NiSi3P3 in Imm2
functional: PBEsol, quasi-harmonic to first order
direction-averaged linear CTE at 300 K from PBEsol: 3.1 ppm/°C
DFT-PBEsol average linear TEC in the range 300–1000 K: 4.4 ppm/°C
PBEsol Grüneisen parameter γ at 300 K: 0.52
(∂P/∂T)_V at 300 K from PBEsol: 1.01 MPa/K

ZrTa in P4/nmm
functional: PBEsol, quasi-harmonic to first order
direction-averaged linear CTE at 300 K from PBEsol: 5.9 ppm/°C
DFT-PBEsol average linear TEC in the range 300–1000 K: 6.1 ppm/°C
PBEsol Grüneisen parameter γ at 300 K: 1.08

LuNiB4 in Cmmm
functional: PBEsol, quasi-harmonic to first order
direction-averaged linear CTE at 300 K from PBEsol: 7.4 ppm/°C
DFT-PBEsol average linear TEC in the range 300–1000 K: 9.3 ppm/°C
PBEsol Grüneisen parameter γ at 300 K: 1.49
(∂P/∂T)_V at 300 K from PBEsol: 4.59 MPa/K

Dy2AlSi2 in Immm
functional: PBEsol, quasi-harmonic to first order
direction-averaged linear CTE at 300 K from PBEsol: 10.4 ppm/°C
DFT-PBEsol average linear TEC in the range 300–1000 K: 11.2 ppm/°C
PBEsol Grüneisen parameter γ at 300 K: 1.51

PrIr2B2 in Fddd
functional: PBEsol, quasi-harmonic to first order
direction-averaged linear CTE at 300 K from PBEsol: 5.7 ppm/°C
DFT-PBEsol average linear TEC in the range 300–1000 K: 6.6 ppm/°C
PBEsol Grüneisen parameter γ at 300 K: 1.48

Zr2CN in R-3m
functional: PBEsol, quasi-harmonic to first order
direction-averaged linear CTE at 300 K from PBEsol: 6.0 ppm/°C
DFT-PBEsol average linear TEC in the range 300–1000 K: 7.1 ppm/°C
PBEsol Grüneisen parameter γ at 300 K: 1.70

LaYRu4B4 in F222
functional: PBEsol, quasi-harmonic to first order
direction-averaged linear CTE at 300 K from PBEsol: 5.0 ppm/°C
DFT-PBEsol average linear TEC in the range 300–1000 K: 6.0 ppm/°C
PBEsol Grüneisen parameter γ at 300 K: 1.16
(∂P/∂T)_V at 300 K from PBEsol: 2.72 MPa/K

Hf4Al3 in P6/mmm
functional: PBEsol, quasi-harmonic to first order
direction-averaged linear CTE at 300 K from PBEsol: 8.1 ppm/°C
DFT-PBEsol average linear TEC in the range 300–1000 K: 8.6 ppm/°C
PBEsol Grüneisen parameter γ at 300 K: 1.42
(∂P/∂T)_V at 300 K from PBEsol: 2.94 MPa/K

ordered Sr0.5Ca0.5Hg3 in P-6m2
functional: PBEsol, quasi-harmonic to first order
direction-averaged linear CTE at 300 K from PBEsol: 30.5 ppm/°C
PBEsol Grüneisen parameter γ at 300 K: 2.36
(∂P/∂T)_V at 300 K from PBEsol: 3.95 MPa/K

CaAlAcO4 in I4mm
functional: PBEsol, quasi-harmonic to first order
direction-averaged linear CTE at 300 K from PBEsol: 10.6 ppm/°C
DFT-PBEsol average linear TEC in the range 300–1000 K: 11.9 ppm/°C
PBEsol Grüneisen parameter γ at 300 K: 1.83

MgPd3H in Pm-3m
functional: PBEsol, quasi-harmonic to first order
direction-averaged linear CTE at 300 K from PBEsol: 16.1 ppm/°C
DFT-PBEsol average linear TEC in the range 300–1000 K: 18.2 ppm/°C
PBEsol Grüneisen parameter γ at 300 K: 2.38
(∂P/∂T)_V at 300 K from PBEsol: 7.05 MPa/K

TbMg3 in Fm-3m
functional: PBEsol, quasi-harmonic to first order
direction-averaged linear CTE at 300 K from PBEsol: 18.4 ppm/°C
PBEsol Grüneisen parameter γ at 300 K: 1.39
(∂P/∂T)_V at 300 K from PBEsol: 2.29 MPa/K

LuCu4Ga in F-43m
functional: PBEsol, quasi-harmonic to first order
direction-averaged linear CTE at 300 K from PBEsol: 14.7 ppm/°C
DFT-PBEsol average linear TEC in the range 300–1000 K: 15.2 ppm/°C
PBEsol Grüneisen parameter γ at 300 K: 1.97
(∂P/∂T)_V at 300 K from PBEsol: 5.58 MPa/K

BaSi8 in P-3m1
functional: PBEsol, quasi-harmonic to first order
direction-averaged linear CTE at 300 K from PBEsol: 5.7 ppm/°C
DFT-PBEsol average linear TEC in the range 300–1000 K: 6.6 ppm/°C
PBEsol Grüneisen parameter γ at 300 K: 0.77
(∂P/∂T)_V at 300 K from PBEsol: 1.24 MPa/K

Ni3H4 in Pm-3m
functional: PBEsol, quasi-harmonic to first order
direction-averaged linear CTE at 300 K from PBEsol: 10.5 ppm/°C
DFT-PBEsol average linear TEC in the range 300–1000 K: 15.8 ppm/°C
PBEsol Grüneisen parameter γ at 300 K: 1.50
(∂P/∂T)_V at 300 K from PBEsol: 5.51 MPa/K

Na2TmTl5 in P4/mmm
functional: PBEsol, quasi-harmonic to first order
direction-averaged linear CTE at 300 K from PBEsol: 32.2 ppm/°C
PBEsol Grüneisen parameter γ at 300 K: 1.73

LuPO4 (lutetium orthophosphate) in Cmcm
functional: PBEsol, quasi-harmonic to first order
direction-averaged linear CTE at 300 K from PBEsol: 7.8 ppm/°C
DFT-PBEsol average linear TEC in the range 300–1000 K: 9.0 ppm/°C
PBEsol Grüneisen parameter γ at 300 K: 1.19
(1/a)(da/dT) at 300 K from PBEsol: 8.4 ppm/°C
PBEsol linear thermal expansion coefficient along the b axis at 300 K: 13.4 ppm/°C
αc (300 K, PBEsol): 1.6 ppm/°C
experiment: LuPO4 (I41/amd): linear thermal expansion coefficient = 6 10⁻⁶/K (in the basal plane, 298 to 1273 K, high-temperature powder XRD), linear thermal expansion coefficient = 7.2 10⁻⁶/K (along c, 298 to 1273 K, high-temperature powder XRD); LuPO4 (zircon, I41/amd): linear thermal expansion coefficient = 6.44 10⁻⁶/K (298 to 1273 K, average over axes, high-temperature XRD)

MoNiB2 in Pnma
functional: PBEsol, quasi-harmonic to first order
direction-averaged linear CTE at 300 K from PBEsol: 6.6 ppm/°C
DFT-PBEsol average linear TEC in the range 300–1000 K: 8.1 ppm/°C
PBEsol Grüneisen parameter γ at 300 K: 1.77
(∂P/∂T)_V at 300 K from PBEsol: 5.95 MPa/K

RbCuTe in P63/mmc
functional: PBEsol, quasi-harmonic to first order
direction-averaged linear CTE at 300 K from PBEsol: 21.4 ppm/°C
PBEsol Grüneisen parameter γ at 300 K: 1.38

TbHg in Pm-3m
functional: PBEsol, quasi-harmonic to first order
direction-averaged linear CTE at 300 K from PBEsol: 13.0 ppm/°C
DFT-PBEsol average linear TEC in the range 300–1000 K: 13.0 ppm/°C
PBEsol Grüneisen parameter γ at 300 K: 1.66
(∂P/∂T)_V at 300 K from PBEsol: 2.84 MPa/K

L12 scandium trialuminide
functional: PBEsol, quasi-harmonic to first order
direction-averaged linear CTE at 300 K from PBEsol: 13.0 ppm/°C
DFT-PBEsol average linear TEC in the range 300–1000 K: 14.2 ppm/°C
PBEsol Grüneisen parameter γ at 300 K: 1.58
experiment: linear thermal expansion coefficient = 16 10⁻⁶/K (polycrystal, 298 to 1173 K, push-rod dilatometry)

Ca2OsH6 in Fm-3m
functional: PBEsol, quasi-harmonic to first order
direction-averaged linear CTE at 300 K from PBEsol: 17.6 ppm/°C
PBEsol Grüneisen parameter γ at 300 K: 1.51

Tb2CdTl3 in P3m1
functional: PBEsol, quasi-harmonic to first order
direction-averaged linear CTE at 300 K from PBEsol: 18.6 ppm/°C
PBEsol Grüneisen parameter γ at 300 K: 2.03
(∂P/∂T)_V at 300 K from PBEsol: 3.30 MPa/K

Th2CN in R-3m
functional: PBEsol, quasi-harmonic to first order
direction-averaged linear CTE at 300 K from PBEsol: 5.4 ppm/°C
DFT-PBEsol average linear TEC in the range 300–1000 K: 5.6 ppm/°C
PBEsol Grüneisen parameter γ at 300 K: 1.25
(∂P/∂T)_V at 300 K from PBEsol: 2.65 MPa/K

Nb5Sb2Te2 in C2/m
functional: PBEsol, quasi-harmonic to first order
direction-averaged linear CTE at 300 K from PBEsol: 8.4 ppm/°C
DFT-PBEsol average linear TEC in the range 300–1000 K: 8.8 ppm/°C
PBEsol Grüneisen parameter γ at 300 K: 1.38
(∂P/∂T)_V at 300 K from PBEsol: 2.60 MPa/K

Cu3Ge4As7 in R3
functional: PBEsol, quasi-harmonic to first order
direction-averaged linear CTE at 300 K from PBEsol: 6.2 ppm/°C
DFT-PBEsol average linear TEC in the range 300–1000 K: 6.9 ppm/°C
PBEsol Grüneisen parameter γ at 300 K: 0.75
(∂P/∂T)_V at 300 K from PBEsol: 1.37 MPa/K

PaOs2 in I-42d
functional: PBEsol, quasi-harmonic to first order
direction-averaged linear CTE at 300 K from PBEsol: 7.5 ppm/°C
DFT-PBEsol average linear TEC in the range 300–1000 K: 7.8 ppm/°C
PBEsol Grüneisen parameter γ at 300 K: 2.38

MgPd6PbB in F-43m
functional: PBEsol, quasi-harmonic to first order
direction-averaged linear CTE at 300 K from PBEsol: 12.1 ppm/°C
DFT-PBEsol average linear TEC in the range 300–1000 K: 12.8 ppm/°C
PBEsol Grüneisen parameter γ at 300 K: 2.20
(∂P/∂T)_V at 300 K from PBEsol: 5.63 MPa/K

Y4MgRh6Ge6 in Im-3m
functional: PBEsol, quasi-harmonic to first order
direction-averaged linear CTE at 300 K from PBEsol: 10.3 ppm/°C
DFT-PBEsol average linear TEC in the range 300–1000 K: 10.8 ppm/°C
PBEsol Grüneisen parameter γ at 300 K: 1.67
(∂P/∂T)_V at 300 K from PBEsol: 3.73 MPa/K

Mo3P5 in P-6m2
functional: PBEsol, quasi-harmonic to first order
direction-averaged linear CTE at 300 K from PBEsol: 4.6 ppm/°C
DFT-PBEsol average linear TEC in the range 300–1000 K: 5.3 ppm/°C
PBEsol Grüneisen parameter γ at 300 K: 0.99
(∂P/∂T)_V at 300 K from PBEsol: 2.18 MPa/K

ErMgZn2 in Fm-3m
functional: PBEsol, quasi-harmonic to first order
direction-averaged linear CTE at 300 K from PBEsol: 15.6 ppm/°C
DFT-PBEsol average linear TEC in the range 300–1000 K: 16.2 ppm/°C
PBEsol Grüneisen parameter γ at 300 K: 1.48
(∂P/∂T)_V at 300 K from PBEsol: 3.17 MPa/K

La7Lu in Fm-3m
functional: PBEsol, quasi-harmonic to first order
direction-averaged linear CTE at 300 K from PBEsol: 7.6 ppm/°C
DFT-PBEsol average linear TEC in the range 300–1000 K: 8.3 ppm/°C
PBEsol Grüneisen parameter γ at 300 K: 0.51
(∂P/∂T)_V at 300 K from PBEsol: 0.66 MPa/K